Computed values

r2SCAN run on Zr4C3Si in P63/mmc finished: V/N = 14.7 A^3/atom
PBE run on Nd2SbO2 in #139, +1% biaxial strain in the (110) plane (remark: doubtful) finished: mean density of states in a window of roughly ±0.2 eV centred on E_F = 1.872 states/eV per atom
r2SCAN run on hcp Ni in #194 finished: net magnetic moment μ = 0.68 μB/atom; vs measured: Ni (fcc, Fm-3m): saturation moment per atom 0.62 μB
r2SCAN run on GeSb2Te4 in #119 finished: V/N = 31.8 A^3/atom
MACE-MPA-0 (machine-learned potential) run on magnesium zinc oxide (Mg5ZnO6) in #65 finished: VRH shear modulus G = 104.0 GPa, aggregate Young's modulus Y (VRH) = 254.3 GPa, ν (Hill average) = 0.223, longitudinal sound speed in the polycrystalline material = 8.513 km s⁻¹, polycrystalline shear wave velocity = 5.085 km s⁻¹, elastic Debye temperature θ_D = 784.7 K
HSEsol run on CsMgF3 in Pm-3m, +3% uniaxial strain along [111] finished: calculated minimum vertical band gap = 8.752 eV
PBEsol run on paraelectric NbLiO3, at 6 GPa finished: V/N = 10.2 A^3/atom; vs measured: NbLiO3 (R-3c) at ambient pressure: volume 10.29 Å³/atom (diffraction)
PBEsol run on palladium antimonide (PdSb) in #216 finished: mean density of states in a window of roughly ±0.2 eV centred on E_F = 0.716 states/eV per atom, avg. Fermi velocity v_F = 8.201 10⁵ m/s, relative energy vs. the P63/mmc polymorph = 471.5 meV per atom
PBEsol run on CrFeRh2 intermetallic in #139 (remark: doubtful) finished: net magnetic moment μ = 0.25 μB/atom
r2SCAN run on lithium platinum oxide (Li2PtO2) in #71 finished: VRH shear modulus G = 47.82 GPa, aggregate Young's modulus Y (VRH) = 124.2 GPa, ν (Hill average) = 0.298, longitudinal sound speed in the polycrystalline material = 4.659 km s⁻¹, polycrystalline shear wave velocity = 2.498 km s⁻¹
LDA run on Pb2Si3C3Sn2 in P3m1 finished: mean density of states in a window of roughly ±0.2 eV centred on E_F = 0.327 states/eV per atom
PBE run on SnGeSi10 in Cm, -2% biaxial strain in the (100) plane finished: V/N = 21.0 A^3/atom
PBE+D3 run on SiS2-type BeBr2 (remark: doubtful: the result may have an error that comes from the set-up or the analysis) finished: electron effective mass m* = 0.42 m₀
AM05 run on scandium indium aluminum nitride (Sc2InAlN4) in #8 finished: formation energy = -1.33 eV per atom
r2SCAN+SOC run on SnMgSiO5 in #38, +0.8% uniaxial strain along [001] finished: calculated minimum vertical band gap = 3.271 eV
PBEsol run on B2 MnPt (remark: not the ground state) finished: density ρ = 14.27 g/cc, avg. NN distance r_NN = 2.663 angstrom, unit-cell edge length a = 3.075 angstrom, ⟨d⟩ from the Pt site to its 8 NNs = 2.663 angstrom
PBEsol run on SiGe in #156, -1% uniaxial strain along [0001] finished: V/N = 21.3 A^3/atom
PBE run on fcc In finished: V/N = 27.6 A^3/atom; vs measured: In (I4/mmm): volume 26.02 Å³/atom (diffraction)
PBE run on SnCSi2O8 in #156 finished: electron effective mass m* = 0.76 m₀
PET-MAD-S 1.6 (machine-learned potential) run on tin sulfide (SnS2), two-dimensional structure (remark: without LO-TO splitting) finished: top zone-centre optical mode = 367 1/cm
r2SCAN run on indium aluminum nitride (InAl3N4) in #8 finished: shortest N–neighbor distance in the first coordination shell = 1.853 angstrom, maximum first-shell N–neighbour separation r_max = 2.122 angstrom
PBEsol run on strontium titanium ruthenium oxide (Sr2TiRuO6) in #123, +2.4% biaxial strain in the (001) plane finished: mean density of states in a window of roughly ±0.2 eV centred on E_F = 0.413 states/eV per atom, E(ε) − E(0) = 15.40 meV per atom, ⟨σ_∥⟩ (tension positive) = 8.595 GPa
PBEsol run on LaLuIn2O6 in R32 finished: calculated electronic band gap = 2.66 eV
PBEsol run on Cd2GaTaBi4 intermetallic in #25 (remark: without LO-TO splitting) finished: top zone-centre optical mode = 181 1/cm